Formula & Space group & Theory & Remark & Volume [Å³/atom] & measured \\
\hline
orthorhombic Ca$_2$Ge & - & PBE & - & 28.1 & Ca2Ge (P63mc): volume 31.39 Å³/atom (diffraction) \\
sphalerite-type CdSe & - & vdW-DF2 & - & 32.2 & CdSe (P63mc): volume 28.05 Å³/atom (diffraction) \\
CoPt$_3$ & Pm$\bar{3}$m, cubic & BEEF-vdW & - & 15.0 & volume 14.06 Å³/atom (diffraction) \\
Mo$_2$BC & Cmcm, orthorhombic & HSEsol & - & 10.0 & - \\
PrH$_2$ & Fm$\bar{3}$m, cubic & optB88-vdW & - & 14.2 & volume 13.99 Å³/atom (diffraction) \\
omeiite (OsAs$_2$) & Pnnm, orthorhombic & revPBE & - & 17.6 & volume 16.66 Å³/atom (298 K, diffraction) \\
FeCr2O4 & Fd-3m & PBE+U & - & 10.9 & volume 10.50 Å³/atom (diffraction) \\
cubic Li$_2$S & - & MACE-MPA-0 (a learned potential that was trained on PBE), at its own relaxed structure and not DFT's & - & 15.7 & volume 15.62 Å³/atom (diffraction) \\
cubic perovskite BaTiO$_3$ & - & BEEF-vdW & - & 13.1 & volume 12.87 Å³/atom (diffraction) \\
antifluorite K$_2$S & - & MACE-MPA-0 (a learned potential that was trained on PBE), at its own relaxed structure and not DFT's & - & 34.9 & volume 33.65 Å³/atom (diffraction) \\
C15 YFe2 & Fd-3m & RPBE & - & 16.8 & - \\
Sr$_2$CuO$_2$Cl$_2$ & I4/mmm, tetragonal & HSE06 & - & 17.9 & volume 17.63 Å³/atom (diffraction) \\
awaruite (FeNi$_3$) & - & r2SCAN+rVV10 & - & 10.7 & volume 11.14 Å³/atom (diffraction) \\
akimotoite (MgSiO3) & R-3 & MS2 & - & 8.8 & volume 8.75 Å³/atom (diffraction) \\
Sm$_2$Mn$_3$Sb$_4$S$_{12}$ & C2/m, monoclinic & PBE+D3 & D3 may have made this false & 20.8 & volume 22.05 Å³/atom (293 K, diffraction) \\
TiCl$_4$ & P2$_1$/c, monoclinic & revPBE+D3 & - & 28.8 & volume 29.62 Å³/atom (150 K, diffraction) \\
HgSb$_4$S$_8$ & C2/c, monoclinic & B3LYP & it relaxed far from the starting structure & 33.3 & volume 24.23 Å³/atom (diffraction) \\
senarmontite (Sb$_2$O$_3$) & - & HSEsol & - & 17.1 & volume 17.34 Å³/atom (diffraction) \\
dolomite CaMg(CO$_3$)$_2$ & - & r2SCAN+rVV10 & - & 10.5 & volume 10.67 Å³/atom (297 K, diffraction) \\
Rh2S3 & Pbcn & PBE & - & 15.9 & volume 15.54 Å³/atom (diffraction) \\
CaAlSiN$_3$ & Cc, monoclinic & optB88-vdW & - & 11.8 & - \\
C15 RbBi$_2$ & - & PBEsol & - & 35.9 & - \\
Ba$_2$In$_2$Se$_5$ & Pbca, orthorhombic & BEEF-vdW & - & 32.9 & volume 30.57 Å³/atom (diffraction) \\
δ-NbN & - & HSEsol & - & 10.3 & volume 10.50 Å³/atom (diffraction) \\